Calculated properties

CsAlO2 (space group Fd-3m, no. 227)
functional: an optimally tuned hybrid with spin-orbit coupling
calculated band gap: 7.6 eV

Pd2B2O (space group I4/mmm, no. 139)
functional: PBE
calculated band gap: 0.0 eV

PbTaF7 (space group P21/m, no. 11)
functional: HSE06
calculated band gap: 6.8 eV

KPb2(CO3)2F (space group P63/mmc)
functional: HSE06+D3
calculated band gap: 4.4 eV
measured: band gap 3.9 eV (UV-vis absorption edge)